First-principles data

Task: estimate the r2SCAN result for As2O5 (space group P212121).
Answer: computed smallest direct gap 2.46 eV

Task: estimate the MS2 result for zircon-type YVO4.
Answer: formation energy -3.12 eV atom⁻¹

When HgIn2Te4 (I-4) is measured, a = 6.186, c = 12.37 Å (defect chalcopyrite (uncertain), 298 K).
Task: estimate the HSEsol result for defect chalcopyrite HgIn2Te4.
Answer: unit-cell parameter a 6.244 Å and c-axis length 12.360 Å

When AuIn2 (Fm-3m) is measured, the formation enthalpy is -18 kcal/mol (298.15 K).
Task: estimate the LAK result for cubic AuIn2 (space group Fm-3m).
Answer: formation energy -0.28 eV atom⁻¹

Task: estimate the r2SCAN+rVV10 result for M'-YTaO4.
Answer: E_coh 7.63 eV atom⁻¹

Measurements on Ca5(BO3)3F (Cm) find a volume of 12.59 Å³/atom (diffraction).
Q: What does HSEsol give for Ca5(BO3)3F (space group Cm)?
A: The atomic volume is 12.3 Å³ per atom.

Task: estimate the HSEsol result for alpha-MoO3 (space group Pnma) (remark: the highest polar mode's).
Answer: ωTO(Γ) 1111 cm-1

When PbMoO4 (I41/a) is measured, the static permittivity is 34 (along a).
Task: estimate the r2SCANh result for scheelite-type PbMoO4.
Answer: static k value 29.8

In experiments on MnFe2O4 (Fd-3m), the ordered moment is 4.6 μB (spinel, for Mn, 4.2 K, tetrahedral A site, neutron diffraction) and the ordered moment is 3.78 μB (spinel, for Fe, 300 K, octahedral B site, neutron diffraction).
Task: estimate the PBE0 result for spinel MnFe2O4 (space group Fd-3m).
Answer: site-resolved spin magnetic moment of Mn 3.96 μ_B and site-resolved spin magnetic moment of Fe 4.03 μ_B

Task: estimate the r2SCAN result for orthorhombic PbBiO2Cl (space group Cmcm).
Answer: E_coh 3.82 eV atom⁻¹

In experiments on Ni2MnIn (Fm-3m), the volume is 14.01 Å³/atom (diffraction).
Task: estimate the revPBE result for Ni2MnIn (space group Fm-3m).
Answer: atomic volume 14.3 Å³ per atom

Experiment gives RbCu2VS4 (Ama2) a = 7.382, b = 18.187, c = 5.413 Å (293 K, diffraction, on the paper's own axes).
Task: estimate the PBE0 result for RbCu2VS4 (space group Ama2).
Answer: unit-cell parameter a 7.524 Å, cell length b 18.583 Å and c-axis length 5.439 Å

Q: What does optB88-vdW give for Ca4Al6WO16 (space group I-43m)?
A: The formation energy is -3.21 eV atom⁻¹.

In experiments on CuS (P63/mmc), the formation enthalpy is -52.8 kJ/mol, or -0.274 eV/atom (298.15 K).
Task: estimate the B3LYP result for covellite CuS (space group P63/mmc).
Answer: formation energy -0.28 eV atom⁻¹

Q: What does BLYP give for monoclinic Ba2CuTeO6 (space group C2/m) (remark: it relaxed far from the starting structure; the highest polar mode's)?
A: The ωTO(Γ) is 599 cm-1.

Q: What does r2SCAN+D3 give for Hf2SnC MAX phase (space group P63/mmc)?
A: The formation energy is -0.87 eV atom⁻¹.